Calculated properties

The (100) surface of In4GaP4Sb (space group Imm2) (4.2 Å film) was studied in HSE12s+SOC, where its electron affinity (EA) equals 3.8 eV. Within TASK, the (001) surface of CV2 (space group Pbcn) (5.0 Å film) is found to have an E_vac − E_F of 2.9 eV. CdO (space group P63/mmc) was studied in r²SCAN+rVV10 (remark: doubtful: the gap is so narrow that the bands may be crossed or inverted), where its calculated energy gap equals 0.1 eV. In the lab, CdO (phase not stated) shows a band gap of 0.84 eV (100 K, indirect, thermoreflectance). In3GaP4 (space group Pm) was studied in TASK, where its calculated maximum bandgap in the neighbourhood of the Fermi energy equals 1.692 eV and its calculated E_LUMO − E_HOMO equals 1.692 eV. Measurements on In0.75Ga0.25P (P63mc) find a band gap of 1.6 eV (nanostructure, 10 K, photoluminescence assigned to band-to-band emission). CoNiInSb (space group Pmma) was studied in r²SCAN+rVV10, where its formation energy equals 0.0 eV/atom. Neutral Ti on the Nb site (TiNb) in HfTi4NbN6 (space group P4mm) (48-site supercell) was studied in rev-vdW-DF2, where its D(E) averaged from about 0.4 eV below to about 0.4 eV above E_F equals 0.417 states/eV per atom. The (11-20) surface of TiCoAl2 (space group R-3m) (4.1 Å film) was studied in PBEsol, where its surface energy per unit area equals 1.8 J m⁻². A neutral Ir self-interstitial (Ir_i) in Rh3IrGe4 (space group Pm) (32-atom cell, chemical potentials of the pure elements) was studied in SG4 (remark: doubtful: it includes the strain energy of another functional's geometry), where its energy of formation equals 1.9 eV. A neutral vacant Al site (VAl) in Nb2RhAl3 (space group P63/mmc) (36-atom cell, chemical potentials of the pure elements) was studied in MACE-MPA-0 (machine-learned potential), where its energy of formation equals 2.5 eV. TiSi2C3 (space group P3m1) was studied in r²SCAN+rVV10 (remark: doubtful), where its m_e* equals 0.79 m_0. Within r²SCAN, KCaBiI6 (11-20) (space group P312) (d_slab = 11.8 Å) is found to have a valence band maximum below the vacuum level of 6.4 eV. Ta2Mo3 (0001) (space group R-3m) (d_slab = 9.3 Å) was studied in r²SCAN, where its D(E) averaged from about 0.2 eV below to about 0.2 eV above E_F equals 1.047 states/eV per atom. K2NaLiAg4I8 (space group P222) was studied in r²SCAN (remark: doubtful: the cell and its end members may not have kept one structure), where its ΔE_mix vs. I222 KLiAg2I4 and I222 KNaAg2I4 equals 4.535 meV/atom. TiNiSi-type LaPdSn (001) (d_slab = 7.9 Å) was studied in HSE06, where its D(E) averaged from about 0.2 eV below to about 0.2 eV above E_F equals 0.516 states/eV per atom. NpSb2 (110) (space group Cmce) (d_slab = 8.6 Å) was studied in r²SCAN, where its total magnetic moment per atom equals 1.4 μB/atom. Within HSE06, a Nb-for-Mo substitution (NbMo) in Ni2Mo3O8 (space group P63mc) (site fraction 1/6) (remark: doubtful: the cells may differ in a second way, such as a distortion that only some of them made, so their differences needn't come from the stated change) is found to have a calculated maximum bandgap in the neighbourhood of the Fermi energy of 1.276 eV, a calculated E_LUMO − E_HOMO of 1.276 eV and a total magnetic moment per cell of 7 μB. Experiment gives undoped Ni2Mo3O8 (polar hexagonal A2Mo3O8 (kamiokite type), P63mc) a band gap of 1.7 eV (single crystal, optical transmittance).